Computed values

1. CoIrMoW (Pmmm, orthorhombic), (001)-plane biaxial strain: +2.4%: DFT (LDA) volume 13.9 Å³/atom
2. InLi2BS4 (I-4, tetragonal): DFT-r2SCAN volume 18.8 Å³/atom
3. CuPd2Sc (P4/mmm, tetragonal): DFT-PBEsol volume 14.7 Å³/atom
4. NiPd4 (I4/mmm, tetragonal), uniaxial strain ε = -1% along [110]: DFT-HSE06 volume 14.4 Å³/atom
5. SnAgCa2 (Fm-3m, cubic): DFT-r2SCAN volume 26.5 Å³/atom
6. GaSrPO (P3m1, trigonal): DFT-r2SCAN volume 19.7 Å³/atom
7. LaRhAu2 (I4/mmm): DFT (LDA) volume 18.8 Å³/atom
8. TiSn4S4Se6 (P3m1, trigonal): rVV10 volume 24.9 Å³/atom
9. Zn2YCa (Fm-3m, cubic): DFT-PBEsol volume 22.3 Å³/atom
10. Zn4Hg2S5Se (R3m, rhombohedral), (0001)-plane biaxial strain: +1%: Stillinger-Weber (force field) volume 22.2 Å³/atom
11. In3AgLa2 (Cm, monoclinic): SG4 volume 26.3 Å³/atom
12. Zn2PbTe3 (Imm2, orthorhombic): DFT (LDA) volume 32.1 Å³/atom
13. AlMo (Fd-3m, cubic): r2SCAN+D3(BJ)-ATM volume 14.8 Å³/atom
14. Zn2MgO3 (I4/mmm, tetragonal), (001)-plane biaxial strain: +1.5%: DFT-r2SCAN volume 9.8 Å³/atom
15. TiAl3-type Ga3Nb: r2SCAN+SOC volume 15.7 Å³/atom; vs experiment: volume 15.69 Å³/atom (diffraction)
16. PdK2F3Br (Amm2, orthorhombic): OFR2 volume 19.5 Å³/atom